DFT-HSE06 run on LiBaF3 (space group Pm-3m) finished: computed smallest direct gap = 8.786 eV; vs measured: band gap = 9.8 eV
SevenNet-0 (machine-learned potential) run on CaAl2Bi2 (space group R-3m) finished: volume = 31 Å³/atom
r2SCANh run on triclinic HgMg5S2Se2Te2 (space group No. 1) finished: volume = 27 Å³/atom
DFT-r2SCAN run on Mg5S2Te3 (space group I-4m2) finished: static permittivity = 7
MS0 run on CaMn2P2 (space group P21/m) finished: density of states within about 0.2 eV of the Fermi level = 0.553 states/eV per atom, spin polarisation near the Fermi level = 5.76 %, largest spin moment on one atom = 2.637 μB; vs measured: CaMn2P2 (P-3m1): ordered moment = 4.2 μB (for Mn, give or take 0.5, at a low temperature, by neutron diffraction, on a single crystal)
DFT-HSE06 run on monoclinic CuKMgS2 (space group No. 13), at a pressure of 3 GPa (remark: without LO-TO splitting) finished: top optical phonon = 423 cm-1
SevenNet-l3i5 (machine-learned potential) run on trigonal MoZr2 (space group No. 164) finished: volume = 20 Å³/atom
DFT-HSE06 run on orthorhombic CdNi (space group No. 62) finished: volume = 15 Å³/atom; vs measured: CdNi (Fd-3m): volume = 15.39 Å³/atom (diffraction)
DFT-r2SCAN run on tetragonal AsAu5Mg (space group No. 123), lattice fixed to that of MgPt5As finished: lowest optical phonon at the zone centre (negative if imaginary) = 68.44 cm⁻¹
DFT-PBEsol run on PtCoGeSi (space group Pmn21) finished: phonon-limited resistivity at 300 K = 27 μΩ cm
MACE-MPA-0 (machine-learned potential) run on cubic PdTa3 (space group No. 223) (remark: without LO-TO splitting) finished: top optical phonon = 123 cm-1
MACE-MPA-0 (machine-learned potential) run on Gd3ScC (space group Pm-3m) finished: bulk modulus = 56 GPa
DFT-PBEsol run on tetragonal Al2GaN4Sc (space group No. 111), +1.5% isotropic strain within the (001) plane finished: volume = 12 Å³/atom
rev-vdW-DF2 run on rhombohedral Ag4BaSb2 (space group No. 166) finished: volume = 24 Å³/atom
BEEF-vdW run on tetragonal AgCu8 (space group No. 139), under biaxial strain of +2.4% in the (001) plane, other dimensions fixed (remark: doubtful: the k-mesh, or the interpolation on it, may be too coarse) finished: density of states within about 0.2 eV of the Fermi level = 0.304 states/eV per atom
DFT-PBEsol run on hexagonal Al3Ge2Mg3Pt (space group No. 189) finished: volume = 17 Å³/atom
PBEsol+DMFT run on HfRu2Ga (space group Immm) finished: largest lasting moment of a d shell in the paramagnet = 0.104 μB, largest instantaneous moment of a d shell = 1.455 μB, mass enhancement of the quasiparticles = 1.135
DFT-PBEsol run on orthorhombic Al5Ir (space group No. 47) finished: volume = 15 Å³/atom
MACE-MPA-0+D3(BJ) (machine-learned potential) run on cubic BaLa2O4 (space group No. 227) finished: energy of formation = -3.4 eV/atom
DFT-PBEsol run on CaAlYZn (space group P4mm) finished: energy of formation = -0.3 eV/atom
DFT-HSE06 run on rhombohedral Ca3O8Ta2 (space group No. 166) finished: computed band gap = 5.7 eV
optB88-vdW run on orthorhombic BaMg2S2Se (space group No. 71), +1.5% uniaxial strain parallel to [001] finished: energy relative to the unstrained cell = 1.380 meV/atom, uniaxial stress, positive in tension = 1.169 GPa
DFT-HSE06 run on Zn5S4Te (space group P3m1), -3% uniaxial strain along [1-100] (remark: without LO-TO splitting) finished: top optical phonon = 342 cm-1
DFT-r2SCAN run on orthorhombic CaGePt (space group No. 44), at a pressure of 1.5 GPa finished: lowest optical phonon at the zone centre (negative if imaginary) = 77.99 cm⁻¹
PET-MAD-S 1.6 (machine-learned potential) run on tetragonal AgGaTe2 (space group No. 122) (remark: without LO-TO splitting) finished: top optical phonon = 194 cm-1
r2SCAN+D3(BJ) run on rhombohedral Ga2SeTe (space group No. 160) (remark: doubtful) finished: mean electron mass = 0.14 m_e
PET-OMat-S+D3(BJ) (machine-learned potential) run on SrMg5Bi4 (space group P-3m1) finished: elastic constant C44 = 20.94 GPa, Poisson's ratio (Hill average) = 0.308, longitudinal speed of sound in a polycrystal = 3.246 km/s, transverse speed of sound in a polycrystal = 1.711 km/s, elastic Debye temperature = 184.9 K
r2SCAN+SOC run on rhombohedral Cr3MoNb2 (space group No. 166), +0.5% isotropic strain within the (0001) plane finished: density of states within about 0.2 eV of the Fermi level = 1.078 states/eV per atom, energy relative to the unstrained cell = 0.721 meV/atom, mean in-plane stress, positive in tension = 1.416 GPa
DFT-HSE06 run on Sc3CoIn2 (space group P4/mmm) (remark: without LO-TO splitting) finished: top optical phonon = 263 cm-1
DFT-PBEsol run on Pd2InGa (space group P4/mmm) finished: volume = 16 Å³/atom
DFT (LDA) run on hexagonal At2Pb (space group No. 186) finished: energy of formation = -0.7 eV/atom
mTASK run on LiLa2NbO6 (space group P21/c) (remark: doubtful) finished: hole mass (harmonic mean over directions) = 2.248 m_e